Calculated properties

With r2SCAN, we obtain for AlAsO4 (space group Cmcm) a cell volume per atom of 10 Å3/atom. As measured, AlAsO4 (P3121) has a volume of 13.68 Å³/atom (diffraction). Calculations on BaCN2 (space group Pnnm) with r2SCAN yield a cell volume per atom of 19 Å3/atom.